PdNiCuSn [I-4m2] by rev-vdW-DF2 => formation energy -0.25 eV/atom
ordered BaSe$_{0.25}$Te$_{0.75}$ [Pmmm], biaxially strained by -0.8% in the (001) plane by r2SCAN meta-GGA => static dielectric constant 12.3
Na3TaS2Se2 [Fmm2] by r2SCAN meta-GGA => volume 24.7 Å³/atom
BaPdSi$_2$Sn [I4mm], [001], [110] shear strain component = +3% by HSE06 hybrid DFT => lowest optical phonon at the zone centre (negative if imaginary) 86.51 cm⁻¹
Co2CuSi2 [P4/mbm] by SCAN+rVV10 => density of states within about 0.2 eV of the Fermi level 0.289 states/eV per atom
CGaOY [R-3m], -3% strain applied along the [1-100] axis by r2SCAN meta-GGA (remark: without LO-TO splitting) => highest zone-center phonon frequency 667 cm-1
AgBa$_2$Sb [R3m] by PET-MAD-S 1.6+D3(BJ) (machine-learned potential) => bulk modulus 26 GPa
La$_3$NOS$_2$ [C2/m] by SevenNet-l3i5+D3(BJ) (machine-learned potential) => formation energy -2.51 eV/atom
GaPt$_2$Ti$_3$ [P4/mmm] by DFT (PBEsol) => bulk modulus 180 GPa
AgCo$_2$Ti$_2$ [Immm] by DFT (PBEsol) => bulk modulus 161 GPa
PbSn$_2$Ta$_9$ [C2/m] by vdW-DF-cx => calculated band gap 0.00 eV
BaCa$_5$HfO$_8$ [Immm] by r2SCAN meta-GGA (remark: doubtful) => hole mass (harmonic mean over directions) 1.033 m_e
Lu$_2$MgO$_6$Si [R-3] by PET-OMat-S (machine-learned potential) => elastic constant C44 64.82 GPa, Poisson's ratio (Hill average) 0.257, longitudinal speed of sound in a polycrystal 5.565 km/s, transverse speed of sound in a polycrystal 3.184 km/s, elastic Debye temperature 482.8 K
Al$_2$Se$_5$ [I4/m], +1% strain applied along the [100] axis by DFT (PBEsol) => energy relative to the unstrained cell 0.400 meV/atom, uniaxial stress, positive in tension 0.533 GPa
Br$_6$SrTh [R-3] by DFT (PBEsol) => lowest optical phonon at the zone centre (negative if imaginary) 33.11 cm⁻¹, mean electronic relative permittivity 3.463, long-wavelength refractive index (mean over directions) 1.861, birefringence (extraordinary less ordinary index) 0.008
Ru$_3$Ta$_2$W [Amm2] by r2SCAN meta-GGA => density 15.17 g/cm³, mean distance to the nearest neighbour 2.659 Å, lattice constant a 3.967 Å, lattice constant b 3.929 Å, lattice constant c 11.92 Å, mean distance from the Ru site to its 8 nearest neighbours 2.712 Å
Mo$_2$V$_2$W [R-3m] by DFT (PBEsol) => resistivity times mean free path, ρλ (in the basal plane) 7.471 10⁻¹⁶ Ω m², resistivity times mean free path, ρλ (along c) 7.799 10⁻¹⁶ Ω m², Poisson's ratio (Hill average) 0.326, longitudinal speed of sound in a polycrystal 5.961 km/s, transverse speed of sound in a polycrystal 3.032 km/s, elastic Debye temperature 416.0 K
BaClPSr [P3m1] by PET-OMAD-S+D3(BJ) (machine-learned potential) => formation energy -1.67 eV/atom
AgCdGeNaO$_4$ [I-4] by DFT (PBEsol) => lowest optical phonon at the zone centre (negative if imaginary) 38.69 cm⁻¹
Fe$_3$GaIr$_4$ [P4/mmm] by r2SCAN meta-GGA => lowest optical phonon at the zone centre (negative if imaginary) 94.38 cm⁻¹
La3Sn [Pm-3m] by AM05 => calculated band gap 0.00 eV
ordered In$_{0.8}$Ga$_{0.2}$N [Imm2] by r2SCAN meta-GGA (remark: doubtful: the gap is so narrow that the bands may be crossed or inverted) => calculated band gap 0.12 eV; vs measured: In0.8Ga0.2N (alloy, P63mc): band gap = 0.98 eV (film, 10 K, photoluminescence)
La3ScS [Pm-3m] by PET-OMat-S (machine-learned potential) => longitudinal speed of sound in a polycrystal 3.961 km/s, transverse speed of sound in a polycrystal 2.205 km/s, elastic Debye temperature 225.1 K
CaCdOS [P6$_3$mc], using the CaCdOSe cell parameters by MACE-MPA-0+D3(BJ) (machine-learned potential) (remark: without LO-TO splitting) => highest zone-center phonon frequency 504 cm-1
Ag$_3$AlGaSr [P6$_3$/mmc] by r2SCAN meta-GGA => highest zone-centre vibration of the computed cell 267.9 cm⁻¹, energy of mixing from SrAg3Ga2 and SrAg3Al2 in the P6/mmm structure 4.908 meV/atom
CaPd$_2$Zn$_2$ [Fmmm] by HSEsol => volume 18.4 Å³/atom
ordered Mg$_{0.5}$Zn$_{0.5}$O [R3m], +2% biaxial strain parallel to (0001), zero out-of-plane strain by DFT (PBEsol) => calculated band gap 1.51 eV; vs measured: Mg0.5Zn0.5O (alloy): band gap = 4.5 eV (film)
Os$_3$V$_2$ [I4/mmm] by AM05 => formation energy -0.05 eV/atom
CTa$_2$Zr [P6$_3$/mmc] by PET-OMat-S (machine-learned potential) => lowest optical phonon at the zone centre (negative if imaginary) 20.40 cm⁻¹
Ba$_3$O$_9$Sn$_2$Zr [P-3m1] by r2SCAN meta-GGA => lowest optical phonon at the zone centre (negative if imaginary) 99.24 cm⁻¹
BaCuInSi2 [I-4m2] by LDA (VWN) => calculated band gap 0.00 eV
GeMg$_3$N$_3$ [R-3] by DFT (PBEsol) => bulk modulus 68 GPa